Computed values

1. orthorhombic AgNiAl₂ in Pmma, #51: r2SCAN volume 14 Å³ per atom
2. Ga5Al2P4Sb3 in R3m: BEEF-vdW (remark: doubtful: it includes the strain energy of another functional's geometry) formation energy -0.2 eV per atom
3. monoclinic WTaMoCo₅ in Cm, #8: PET-OMat-S (machine-learned potential) lowest optical phonon at the zone centre (negative if imaginary) 81.72 cm⁻¹
4. Mo5V3 in Cmmm: PBEsol formation energy -0.1 eV per atom
5. CoNiGa2 in Pm: PBEsol mean distance from the Ga site to its first shell of neighbours 2.488 Å
6. trigonal Zn₃Hg₃S₄Te₂ in P3m1, #156: SOGGA volume 25 Å³ per atom
7. fergusonite LuNbO4 in C2/c, on the lattice of DyNbO4: HSE06 computed band gap 5.3 eV
8. orthorhombic MoP₂ in Cmc2₁, #36, -0.8% biaxial strain in the (001) plane: SG4 computed band gap 0.0 eV [experimental value: unstrained MoP2 (orthorhombic Cmc21): band gap 0 eV (metallic, no gap)]
9. tetragonal NbAl₄ in I4/m, #87: r2SCAN density 4.159 g/cm³, mean distance to the nearest neighbour 2.719 Å, lattice constant a 6.549 Å, lattice constant c 3.739 Å, mean distance from the Nb site to its 12 nearest neighbours 2.822 Å
10. rhombohedral InGa₃Te₄ in R3m, #160: rev-vdW-DF2 formation energy -0.3 eV per atom
11. tetragonal Cs₂SrCdSb₂ in P4̄m2, #115: PET-OMAD-S (machine-learned potential) elastic constant C44 6.71 GPa, Poisson's ratio (Hill average) 0.283, longitudinal speed of sound in a polycrystal 2.463 km/s, transverse speed of sound in a polycrystal 1.355 km/s, elastic Debye temperature 131.8 K
12. tetragonal BaZn₃Si in P4/nmm, #129: r2SCAN+rVV10 volume 21 Å³ per atom
13. Ti3InN in Pm-3m, -0.8% uniaxial strain along [001]: HSE06 energy relative to the unstrained cell -1.962 meV/atom, uniaxial stress, positive in tension 4.130 GPa
14. orthorhombic Ca₃TiN₃ in Cmcm, #63: SevenNet-l3i5 (machine-learned potential) formation energy -1.1 eV per atom
15. monoclinic BaLaNiSbO₆ in Cm, #8, at 2 GPa: PBE0-1/3 largest spin moment on one atom 1.775 μB
16. monoclinic W₂Ru₂Cu₃Ni in Cm, #8: MACE-MPA-0 (machine-learned potential) volume 13 Å³ per atom
17. monoclinic MgCuGaTe₃ in Cm, #8: HSE06 density 5.039 g/cm³, mean distance to the nearest neighbour 2.632 Å, lattice constant a 14.51 Å, lattice constant b 4.361 Å, lattice constant c 6.229 Å, β of the conventional cell 115.3 °
18. tetragonal RuCu₄Au₄ in I4/mmm, #139: SevenNet-l3i5 (machine-learned potential) (remark: doubtful: it relaxed to a cell whose proportions differ from the given one's by over 8%; without LO-TO splitting) highest zone-center phonon frequency 159 cm⁻¹
19. rhombohedral CdHfO₃ in R3̄, #148: DD-RSH-CAM computed smallest direct gap 5.891 eV
20. orthorhombic Zn₃N₂ in Fmmm, #69, -3.6% uniaxial strain along [001]: r2SCAN longest distance from Zn to its first shell of neighbours 2.221 Å, mean transverse strain 0.977 %
21. rhombohedral MgB₂GeO₆ in R3̄, #148, +1.5% shear strain between [1-100] and [0001]: TPSS computed band gap 4.7 eV
22. tetragonal Ga₅Bi₂AsSb₂ in I4̄m2, #119: PET-OMat-S (machine-learned potential) lowest optical phonon at the zone centre (negative if imaginary) 34.75 cm⁻¹
23. tetragonal W₅TaNi₂ in P4̄m2, #115: HSE06 computed band gap 0.0 eV
24. cubic LiVPtCd in F4̄3m, #216: PET-OMat-S+D3(BJ) (machine-learned potential) lowest optical phonon at the zone centre (negative if imaginary) 176.1 cm⁻¹